Calculated properties

We ran GAM on MgTl2CdF6 (magnesium thallium cadmium fluoride) (space group #123) (at 6 gigapascals) (remark: doubtful) and found that its harmonic mean of the directional hole effective masses is 1.783 m0.
Experiment gives CaTiO3 (perovskite, Pnma) a band gap of 3.5 eV (approximate). We ran evGW0@r²SCAN on tetragonal CaTiO3 and found that its theoretical electronic band gap is 4.42 eV.
We ran DFT-r2SCAN on Ba3SrCo2O9 (barium strontium cobalt oxide) (space group #164) and found that its magnetization M is 0.27 Bohr magnetons per atom.
When RbKPb2Sb2 (rubidium potassium lead antimonide) (space group #156) is calculated with DFT-PBEsol, the θ_D from the mean sound velocity is 137.1 K.
We ran rVV10 on GeBi2Sb2S7 (space group #164) and found that its incompressibility is 41 GPa.
When Mo2IrCo2Pt3 (space group Pmm2) is calculated with DFT-PBEsol, the incompressibility is 280 GPa.
When BaGe3Te4 (space group #6) is calculated with DFT-r2SCAN, the electron effective mass is 0.30 m0.
We ran DFT-r2SCAN on MgVCo4Ga2 (space group P4/mmm) and found that its atomic volume is 11.9 A^3/atom.
When Ta8Ru3Zn intermetallic (space group #123) is calculated with optB86b-vdW, the average DOS within approximately ±0.4 eV of the Fermi level is 0.746 states/eV per atom.
When MoO2 (molybdenum oxide) (space group #205) (sheared by +1.2% between the [001] and [110] axes) is calculated with DFT-r2SCAN, the magnetization M is 0.67 Bohr magnetons per atom.
In experiments on InN (zincblende, F-43m) at ambient pressure, the band gap is 0.61 eV (direct). When InN (indium nitride) (space group #216) (at 15 gigapascals) is calculated with B3LYP, the theoretical electronic band gap is 1.16 eV.
We ran DFT-r2SCAN on TiV2C2 (titanium vanadium carbide) (space group #71) and found that its ΔH_f is -0.78 eV/atom.
When FeB-type TiSi (space group #62) (sheared by +6.75% between the [001] and [010] axes) is calculated with DFT-r2SCAN, the average DOS within approximately ±0.2 eV of the Fermi level is 0.290 states/eV per atom, the strain energy is 20.93 meV/atom and the stress in shear is 6.649 GPa.
When SnP2O6F2 (space group P-3) is calculated with SevenNet-0+D3(BJ) (machine-learned potential), the incompressibility is 20 GPa.
When Mo3CAs (space group #63) is calculated with DFT-r2SCAN, the atomic volume is 13.6 A^3/atom.
We ran DFT-HSE06 on Cd3STe2 (space group #44) (-3% equibiaxial strain in (001)) and found that its theoretical electronic band gap is 1.07 eV.
When Al4PAsSb2 (space group Cm) (+1.5% uniaxial strain along [001]) is calculated with DFT-HSE06, the theoretical smallest valence-to-conduction band gap at the same k-point is 1.650 eV, the harmonic mean of the directional hole effective masses is 0.246 m0, the strain energy is 1.760 meV/atom and the tension-positive uniaxial stress is 1.561 GPa.
We ran DFT-PBEsol on Ba4Bi2S (barium bismuth sulfide) (space group #139) (remark: doubtful: two programs disagree under PBEsol) and found that its electron effective mass is 0.09 m0.
When Ga2Al5P4As3 (space group #160) (+1% equibiaxial strain in (10-10)) is calculated with DFT-HSE06, the lattice parameter c is 68.05 Å, the density is 3.399 g cm⁻³, the ⟨d_NN⟩ is 2.401 Å, the smallest first-neighbour distance of arsenic is 2.430 Å, the maximum first-shell As–neighbour separation r_max is 2.474 Å and the out-of-plane strain normal to (10-10) is -0.605 %.
We ran DFT-PBEsol on In2AlSbAs2 (space group #164) and found that its atomic volume is 22.7 A^3/atom.
We ran PET-OMAD-S (machine-learned potential) on ZnGa4As4S (space group #160) and found that its atomic volume is 22.1 A^3/atom.
When HgSnBi2 intermetallic (space group #221) is calculated with DFT-PBEsol, the incompressibility is 51 GPa.
When C10H22MnN4O16P4 (space group #2) (at 5 gigapascals) is calculated with SOGGA, the largest local magnetic moment (spin contribution) is 4.485 μ_B.
When Sn2As2Se (space group #166) is calculated with DFT (LDA), the average DOS within approximately ±0.2 eV of the Fermi level is 0.514 states/eV per atom.
We ran rev-vdW-DF2 on Ga5Al3TeSe7 (space group #156) (-0.75% equibiaxial strain in (0001)) and found that its harmonic mean of the directional hole effective masses is 0.264 m0, its strain energy is 1.058 meV/atom and its mean in-plane normal stress in the tension-positive convention is -0.808 GPa.
When Ga2TaPO8 (space group #65) (at 6 gigapascals) is calculated with DFT-HSE06, the theoretical smallest valence-to-conduction band gap at the same k-point is 3.240 eV.
We ran PET-OMat-S (machine-learned potential) on Co6HfTiNbSi6 (space group #42) and found that its ΔH_f is -0.64 eV/atom.
When Ta3TiCr2Pt2 intermetallic (space group #107) (in the Ta3TiMo2Pt2 lattice) is calculated with DFT-r2SCAN, the ⟨d_NN⟩ is 2.744 Å and the average distance from the Cr site to its 14 nearest neighbors is 2.929 Å.
When MnAlSi (manganese aluminum silicide) (space group #62) is calculated with DFT-HSE06, the lattice constant a is 5.979 Å, the b-axis lattice constant is 3.005 Å, the lattice parameter c is 7.825 Å, the density is 5.197 g cm⁻³ and the ⟨d_NN⟩ is 2.421 Å.
Experimentally, CdPtF6 (R-3) has a volume of 13.82 Å³/atom (diffraction). When CdPtF6 (cadmium platinum fluoride) (space group #163) is calculated with SevenNet-0 (machine-learned potential), the atomic volume is 14.5 A^3/atom.
When Cd3SSeTe (space group #44) is calculated with BLYP+D3(BJ) (remark: without LO-TO splitting), the ω_max(Γ) is 263 1/cm.
When ZrCo2Ge3 (zirconium cobalt germanide) (space group #139) ((001) in-plane biaxial strain of -3%, no out-of-plane cell relaxation) is calculated with PET-OMat-S (machine-learned potential), the strain energy is 26.61 meV/atom and the mean in-plane normal stress in the tension-positive convention is -9.856 GPa.